Calculated properties

Compound, Space group, System, Functional, Remark, Result, experimental value
delta′-niobium mononitride, P6₃/mmc, "neutral Vac_Nb, 36-atom cell", optB86b-vdW, -, density of states within about 0.4 eV of the Fermi level 0.266 states/eV per atom, -
wurtzite zinc telluride, P6₃mc, "Mn_Zn, 1 in 18", DFT-PBEsol, -, calculated widest gap near the Fermi level 1.086 eV; calculated gap between filled and empty levels 1.086 eV, "ZnTe (P63mc): band gap 2.3 eV (nanostructure, micro-photoluminescence of single nanowires at room temperature)"
BaZrO3, I4/mcm, "N substituting for O (site 2 of 2), 16.7% N", DFT-PBEsol, -, net spin moment of the cell 1 μB, -
2H-molybdenum(IV) selenide, -, "neutral Se_Mo, 24-atom cell", DFT-HSE06, -, calculated gap between filled and empty levels 0.000 eV, -
monoclinic HfSnPt₂S₈, C2/m, -, MACE-MPA-0 (machine-learned potential), doubtful: it includes the strain energy of another functional's geometry, formation energy -0.58 eV/atom, -
tetragonal PbSn₄Te₅, I4/mmm, "Sb_Sn (site 2 of 2), 12.5% Sb", DFT-r2SCAN, doubtful, net spin moment of the cell 1 μB; largest spin moment on one atom 0.273 μB, -
hexagonal InGaBiI, P6₃mc, -, DFT-PBE, -, volume 37.7 Å³/atom, -
cubic CoFe, Pm3̄m, "(110) surface plane, 7.8 Å film", revPBE, -, work function 3.98 eV, -
Mg2ZnO3, P-3m1, "(10-10) surface, 10.4 Å film", DFT-HSE06, -, calculated band gap 1.19 eV, -
orthorhombic TaWMo₂Se₈, Pmm2, -, PBE+D3(BJ), doubtful, density of states within about 0.4 eV of the Fermi level 0.256 states/eV per atom, -
rhombohedral K₂ZnS₂O₆, R3̄m, -, DFT-PBE, -, volume 14.5 Å³/atom, -
TiFe, -, "thin film exposing the (110) face, about 12 Å thick, with Zn for the outermost Fe", DFT-PBEsol, -, mean distance to the nearest neighbour 2.514 Å; height between the outermost atoms 11.93 Å; distance from a replaced site to the nearest atom of the rest of the film 2.695 Å, -
monoclinic WTiO₄, Cm, -, PBE+rVV10L, doubtful: it includes the strain energy of another functional's geometry, formation energy -2.42 eV/atom, -
monoclinic ordered Hf₀.₅Zr₀.₅Au₂, C2/m, -, PET-OMAD-S (machine-learned potential), -, formation energy -0.63 eV/atom, -
orthorhombic strontium thioindate, Cccm, -, DFT-PBE, -, lattice constant a 6.606 Å; lattice constant b 10.62 Å; lattice constant c 10.73 Å; density 3.933 g/cm³; mean distance to the nearest neighbour 2.571 Å; mean distance from In to its 4 nearest neighbours 2.513 Å, -
Si2CGe, P3m1, "Bi substituting for Ge, 1 in 9", DFT-PBEsol, -, density of states within about 0.4 eV of the Fermi level 0.288 states/eV per atom, -
MnSb, P63/mmc, "(10-10) surface, 13.8 Å film", DFT-r2SCAN, -, density of states within about 0.2 eV of the Fermi level 0.387 states/eV per atom; spin polarisation near the Fermi level -2.86 %; largest spin moment on one atom 3.702 μB, -
monoclinic indium metaphosphate, Cc, -, PBE+D3, -, electron effective mass 0.79 m_e, -
trigonal Fe₂PdCo₃Ni₃, P31m, -, DFT-PBEsol, -, density 9.450 g/cm³; mean distance to the nearest neighbour 2.446 Å; lattice constant a 4.356 Å; lattice constant c 6.106 Å; mean distance from Fe to its 12 nearest neighbours 2.514 Å; mean distance from Pd to its 12 nearest neighbours 2.529 Å, -
AgCuAl, Imm2, -, DFT-r2SCAN, -, density of states within about 0.2 eV of the Fermi level 0.206 states/eV per atom; mean Fermi velocity 11.71 10⁵ m/s, -
C15 CsBi₂, -, "Sb_Bi, 1 in 16", DFT-r2SCAN, doubtful, density of states within about 0.4 eV of the Fermi level 0.329 states/eV per atom, -
boron nitride, -, "Ge_B in a sheet, 1 in 16", HSE06@PBE, doubtful, electron affinity 3.76 eV, -
L12 FeNi3, Pm-3m, "(111) surface, 8.1 Å film", DFT-PBEsol, doubtful, spin polarisation near the Fermi level -66.38 %, -
aluminium arsenide, -, "neutral Cuᵢ, 54-atom cell, As-rich", DFT-PBE, doubtful, formation energy 1.80 eV, -